DFT results

## B$_{21}$W$_{5}$ (P6$_{3}$/m)
revTPSS results
remark: in the model cell's axes, which needn't be the real crystal's
elastic constant C$_{11}$: 635 GPa
elastic constant C$_{12}$: 114 GPa
elastic constant C$_{13}$: 154 GPa
elastic constant C$_{33}$: 558 GPa
elastic constant C$_{44}$: 274 GPa
elastic constant C$_{66}$: 260 GPa

## thallium lead iodide (Cmcm)
B3LYP results
theoretical energy gap: 3.35 eV
lab value: band gap = 2.3 eV (indirect)

## rocksalt potassium hydride
r²SCAN+D4 results
theoretical lowest direct bandgap: 3.88 eV

## PbCrO4 (P21/c)
DFT-r2SCAN results
V/N: 14.7 Å³/atom
lab value: volume = 14.67 Å³/atom (diffraction)

## orthorhombic cesium lead tribromide (Pnma)
HSE06, corrected for spin-orbit coupling results
theoretical energy gap: 1.57 eV

## face-centered cubic palladium
DFT (LDA) results
bulk modulus: 228 GPa
lab value: bulk modulus = 184 GPa (fcc)

## cyanospinel potassium tetracyanocadmate
DFT-HSE06 results
elastic constant C$_{33}$: 21.4 GPa
elastic constant C$_{44}$: 3.2 GPa
elastic constant C$_{66}$: 3.2 GPa

## half-Heusler titanium cobalt antimonide
B3LYP results
total magnetic moment per atom: 0.00 μB/atom

## half-Heusler NiSbY, geometry optimized with r2SCAN
LC-ωPBE results
theoretical lowest direct bandgap: 5.06 eV

## romarchite (stannous oxide)
r²SCAN+rVV10 results
ΔH$_{f}$: -1.43 eV/atom
lab value: formation enthalpy = -1.455 eV/atom (298 K)

## neodymium orthophosphate (P2$_{1}$/c)
r²SCAN0 results
G$_{iso}$: 65.7 GPa
Young's modulus (isotropic average): 169 GPa
effective isotropic Poisson ratio: 0.286
elastic constant C$_{11}$: 284 GPa
elastic constant C$_{12}$: 74.9 GPa
elastic constant C$_{13}$: 78.7 GPa
lab value: shear modulus = 63 GPa (polycrystal), Young's modulus = 164 GPa (polycrystal)

## Ca$_{3}$Fe$_{2}$O$_{12}$Si$_{3}$ garnet
B3LYP results
bulk modulus: 146 GPa
lab value: bulk modulus = 157 GPa (andradite, garnet, single crystal, 298 K, adiabatic, 96 mol% andradite)

## indium(III) fluoride (R$\bar{3}$c)
DFT-PBEsol results
V/N: 15.3 Å³/atom
lab value: volume = 15.19 Å³/atom (diffraction)

## lanthanum oxytelluride (I4/mmm), geometry optimized with r2SCAN
G0W0@HSE06 results
theoretical lowest direct bandgap: 3.90 eV

## BeAlSiO4(OH) (P21/c)
HSEsol results
ΔH$_{f}$: -2.77 eV/atom
lab value: formation enthalpy = -2.9169 eV/atom (euclase, 298 K)

## wurtzite zinc(II) oxide
DFT-PBE results
ΔH$_{f}$: -1.42 eV/atom
lab value: formation enthalpy = -83.7 kcal/mol (zincite, 298 K)